{"formula": "Ag2 Au1 Cu3 In3 Y3", "sg": "Imm2", "xc": "HSE12s", "density of states within about 0.4 eV of the Fermi level [states/eV per atom]": 0.291, "energy of mixing from YAgCuIn and YAuCuIn in the F-43m structure [meV/atom]": -0.215}
{"formula": "Cu2 Pd3 Pt3", "sg": "Immm", "xc": "PBEsol", "density of states within about 0.4 eV of the Fermi level [states/eV per atom]": 1.229, "shear modulus (Hill average) [GPa]": 67.22, "Young's modulus (Hill average) [GPa]": 183.4, "highest zone-centre vibration of the computed cell [cm⁻¹]": 239.0, "energy of mixing from Pt3Cu and Pd3Cu in the P4/mmm structure [meV/atom]": -18.32, "Poisson's ratio (Hill average)": 0.364}
{"formula": "C1 Mg1 Sc1 Sn1 Ti1", "sg": "Pmmm", "xc": "r2SCAN", "density of states within about 0.4 eV of the Fermi level [states/eV per atom]": 0.543, "highest zone-centre vibration of the computed cell [cm⁻¹]": 604.3, "energy of mixing from MgSc2CSn and MgTi2CSn in the P4/mmm structure [meV/atom]": 22.04}
{"formula": "Al6 As4 Ga1 Sb3", "sg": "C2/m", "xc": "AM05", "density of states within about 0.4 eV of the Fermi level [states/eV per atom]": 0.377}
{"formula": "Ga1 Ir1 Li1 Ni1", "sg": "Imm2", "xc": "r2SCAN", "density of states within about 0.4 eV of the Fermi level [states/eV per atom]": 0.331, "highest zone-centre vibration of the computed cell [cm⁻¹]": 475.5}
{"formula": "NbCo2Si2", "sg": "I4/mmm", "xc": "HSE06", "density of states within about 0.4 eV of the Fermi level [states/eV per atom]": 0.323, "highest zone-centre vibration of the computed cell [cm⁻¹]": 559.5}
{"formula": "Au1 Pt1 Si4 Sr2 Zn2", "sg": "C222", "xc": "HSE06", "density of states within about 0.4 eV of the Fermi level [states/eV per atom]": 0.221, "highest zone-centre vibration of the computed cell [cm⁻¹]": 390.1, "energy of mixing from SrAuZnSi2 and SrPtZnSi2 in the I-4m2 structure [meV/atom]": -7.686}
{"formula": "Mo3 V2 Zr1", "sg": "P2/m", "xc": "LDA", "density of states within about 0.4 eV of the Fermi level [states/eV per atom]": 1.040}
{"formula": "Cr1 Fe1 Nb6 V4", "sg": "C2/m", "xc": "HSE06", "density of states within about 0.4 eV of the Fermi level [states/eV per atom]": 0.818, "highest zone-centre vibration of the computed cell [cm⁻¹]": 283.3}
{"formula": "NbW5", "sg": "P-1", "xc": "HISS+SOC", "density of states within about 0.4 eV of the Fermi level [states/eV per atom]": 0.236}
{"formula": "copper germanium selenide (Cu₂GeSe₃)", "sg": "P31m", "xc": "SOGGA", "density of states within about 0.4 eV of the Fermi level [states/eV per atom]": 0.437}
{"formula": "ZrPdZn2", "sg": "Imm2", "xc": "WC", "density of states within about 0.4 eV of the Fermi level [states/eV per atom]": 0.425}
{"formula": "Ni2 Pt3 Ru1 W2", "sg": "Fmmm", "xc": "r2SCAN", "density of states within about 0.4 eV of the Fermi level [states/eV per atom]": 1.013, "highest zone-centre vibration of the computed cell [cm⁻¹]": 216.8}
{"formula": "BaAgSO", "sg": "Pmmm", "xc": "r2SCAN", "density of states within about 0.4 eV of the Fermi level [states/eV per atom]": 0.347, "highest zone-centre vibration of the computed cell [cm⁻¹]": 389.0}
{"formula": "Zr4Se3S", "sg": "I4mm", "xc": "GFN1-xTB (tight binding)", "remark": "doubtful: it relaxed to a cell whose proportions differ from the given one's by over 8%", "density of states within about 0.4 eV of the Fermi level [states/eV per atom]": 3.696, "highest zone-centre vibration of the computed cell [cm⁻¹]": 180.3}
{"formula": "Al3 Ga1 V4 Zr4", "sg": "Amm2", "xc": "PBEsol", "density of states within about 0.4 eV of the Fermi level [states/eV per atom]": 1.001}
{"formula": "Ga1 Pd1 Sr1 Zn1", "sg": "Cm", "xc": "vdW-DF2", "density of states within about 0.4 eV of the Fermi level [states/eV per atom]": 0.532}
{"formula": "ZrNiB4", "sg": "Cmmm", "xc": "TM", "density of states within about 0.4 eV of the Fermi level [states/eV per atom]": 0.301}
{"formula": "dimolybdenum boride (Mo₂B)", "sg": "P3̄1m", "xc": "PBEsol", "density of states within about 0.4 eV of the Fermi level [states/eV per atom]": 0.529, "shear modulus (Hill average) [GPa]": 136.2, "Young's modulus (Hill average) [GPa]": 349.9, "elastic constant C11 [GPa]": 430.1, "elastic constant C12 [GPa]": 173.6, "elastic constant C13 [GPa]": 200.3}
{"formula": "Au3 Pd1 Sc2", "sg": "P4mm", "xc": "r2SCAN", "density of states within about 0.4 eV of the Fermi level [states/eV per atom]": 0.417}
{"formula": "Ba2SrAu3O6", "sg": "C2/m", "xc": "PBEsol", "density of states within about 0.4 eV of the Fermi level [states/eV per atom]": 1.075, "shear modulus (Hill average) [GPa]": 12.10, "Young's modulus (Hill average) [GPa]": 33.82, "highest zone-centre vibration of the computed cell [cm⁻¹]": 672.4, "energy of mixing from BaAuO2 and SrAuO2 in the R-3m structure [meV/atom]": 1.410, "Poisson's ratio (Hill average)": 0.398}
{"formula": "B1 N2 Sc1", "sg": "P2/m", "xc": "MGGAC", "density of states within about 0.4 eV of the Fermi level [states/eV per atom]": 0.109}
{"formula": "Ni4 Pd1", "sg": "I4/m", "xc": "LDA", "density of states within about 0.4 eV of the Fermi level [states/eV per atom]": 1.599, "spin polarisation near the Fermi level [%]": -59.17, "largest spin moment on one atom [μB]": 0.650}
{"formula": "Y2AgF8", "sg": "C2/m", "case": "on the lattice of La2AgF8", "xc": "r2SCAN", "density of states within about 0.4 eV of the Fermi level [states/eV per atom]": 0.225}
{"formula": "Ca2P", "sg": "R-3m", "xc": "vdW-DF2", "density of states within about 0.4 eV of the Fermi level [states/eV per atom]": 0.549}
{"formula": "Al5 Ga1 N5 P1", "sg": "P3m1", "xc": "HSE06", "density of states within about 0.4 eV of the Fermi level [states/eV per atom]": 0.067}
{"formula": "Ti2VC2N", "sg": "C2/m", "xc": "r2SCAN", "density of states within about 0.4 eV of the Fermi level [states/eV per atom]": 0.402, "highest zone-centre vibration of the computed cell [cm⁻¹]": 726.5}
{"formula": "In1 Ni6 Sn5", "sg": "R32", "xc": "r2SCAN+rVV10", "density of states within about 0.4 eV of the Fermi level [states/eV per atom]": 0.489}
{"formula": "La3 O1 Te2", "sg": "C2/m", "xc": "HSE06", "density of states within about 0.4 eV of the Fermi level [states/eV per atom]": 0.369}
{"formula": "B8 Cr1 Fe1", "sg": "P2/m", "xc": "PBEsol", "density of states within about 0.4 eV of the Fermi level [states/eV per atom]": 0.263, "shear modulus (Hill average) [GPa]": 245.7, "Young's modulus (Hill average) [GPa]": 573.7, "highest zone-centre vibration of the computed cell [cm⁻¹]": 962.4, "energy of mixing from FeB4 and CrB4 in the Pnnm structure [meV/atom]": -4.366, "Poisson's ratio (Hill average)": 0.167}
{"formula": "Ge1 In1 Ru3 Si1", "sg": "I4/mmm", "xc": "rev-vdW-DF2", "density of states within about 0.4 eV of the Fermi level [states/eV per atom]": 0.482}
{"formula": "copper(II) selenite (CuSeO₃)", "sg": "P2₁/m", "xc": "r2SCAN", "density of states within about 0.4 eV of the Fermi level [states/eV per atom]": 0.222, "spin polarisation near the Fermi level [%]": -54.69, "largest spin moment on one atom [μB]": 0.608, "measured": "CuSeO3 (P21/c): ordered moment 0.73 μB (for Cu, the larger of two copper sites' moments, at 1.5 K, by neutron diffraction, on a powder and a single crystal)"}